With GAM, we obtain for NbCo4Pt (space group F-43m) a DOS within ~0.2 eV of E_F of 1.515 states/eV per atom, an electron spin polarization in an energy window around E_F of -70.21 % and a maximum local spin moment of 1.665 Bohr magnetons. With r²SCAN, we obtain for MgCdZn₂O₄ (space group R3m, No. 160) (uniaxial strain ∥ [0001]: +2%, transverse dimensions constant) a theoretical smallest direct gap of 0.825 eV. Calculations on Ni3Pt5Si4 (space group I-42m) (I-42m order with 42% unlike pairs) with r²SCAN yield an E_form of -0.62 eV atom⁻¹. With r²SCAN, we obtain for beta-Ga2Se3 (space group Cc) a shortest center-to-vertex distance in the Ga coordination polyhedron of 2.337 Å and a d_max from Ga to its first coordination shell of 2.470 Å. With PET-OMat-S (machine-learned potential), we obtain for V₄Al (space group Fmmm, No. 69) an E_form of -0.08 eV atom⁻¹. With r²SCAN, we obtain for W4Ag (space group I4/m) an E_form of 0.52 eV atom⁻¹. With SevenNet-0 (machine-learned potential), we obtain for RuPdNi₂B₂ (space group Fmm2, No. 42) ((010) biaxial strain, ε = -0.8%) a cell volume per atom of 10.4 Å³ per atom. With TASK, we obtain for CS₂ (space group P4₂/mnm, No. 136) (remark: doubtful) an average electron effective mass of 2.10 m_e. With r²SCAN, we obtain for Pd₂AuAgSn₄ (space group P3̄m1, No. 164) (with the lattice vectors of Pd₂AuCuSn₄) a DOS within ~0.2 eV of E_F of 0.351 states/eV per atom. Calculations on WMo₃ (space group Fm3̄m, No. 225) (pressurized to 5 GPa) with r²SCAN yield a cell parameter a of 6.275 Å, a crystal density of 12.68 g cm⁻³, a mean nearest-neighbour distance of 2.717 Å and an avg. NN distance at the W site (8 neighbors) of 2.717 Å. Calculations on Bi₄S₂TeSeCl₄ (space group Cm, No. 8) with GLLB-SC yield an average electron effective mass of 0.54 m_e. With PET-OMat-S (machine-learned potential), we obtain for Ni3P2 (space group P-4m2) (remark: without LO-TO splitting) a maximum zone-center phonon frequency (no LO-TO splitting) of 412 cm⁻¹. Calculations on CO₂ (space group Pbcn, No. 60) (pressurized to 3 GPa) with LDA yield a cell volume per atom of 11.0 Å³ per atom. Experimentally, CO2 (Pa-3) at ambient pressure has a volume of 14.82 Å³/atom (150 K, diffraction). Calculations on Ir3RuSe8 (space group R-3) with LDA yield a DOS within ~0.4 eV of E_F of 0.643 states/eV per atom. Calculations on Zr₄N₂O₅ (space group I4cm, No. 108) ((110) biaxial strain, ε = +2%) with r2SCAN+rVV10 yield a theoretical band gap E_g of 2.70 eV. Calculations on Ba₂CdAs₂ (space group Ibam, No. 72) with PBEsol yield an E_form of -0.90 eV atom⁻¹. Calculations on C₂N₂Se (space group Cmce, No. 64) with rVV10 yield a cell volume per atom of 20.3 Å³ per atom. As measured, C2N2Se (Pbca) has a volume of 20.38 Å³/atom (diffraction). With N12-SX, we obtain for Cs₂BaTe₂ (space group Ibam, No. 72) a theoretical band gap E_g of 2.60 eV. Calculations on Na₃AuTe₂ (space group I4₁32, No. 214) with DD-r2SCANH yield a theoretical band gap E_g of 3.56 eV. Calculations on Zr₂VS₄Se₂ (space group P3m1, No. 156) with PBEsol+DMFT yield a largest paramagnetic-state d-shell local moment at long times of 0.695 Bohr magnetons, a largest instantaneous d-electron local moment of 1.898 Bohr magnetons and a mass enhancement m*/m of 1.726. Calculations on LiCe₂OsO₆ (space group P2₁/c, No. 14) with PBEsol yield an avg. NN distance at the Ce site (8 neighbors) of 2.416 Å. Calculations on bcc Ar (space group Im-3m) (at 6 GPa) with PET-OMAD-S+D3(BJ) (machine-learned potential) yield a cell volume per atom of 23.5 Å³ per atom. Calculations on Mg₂GeS₄ (space group Fd3̄m, No. 227) with HSE06 yield an average electron effective mass of 0.18 m_e. Calculations on Mg₂AuInS₄ (space group Amm2, No. 38) with PBEsol yield a cell volume per atom of 22.9 Å³ per atom.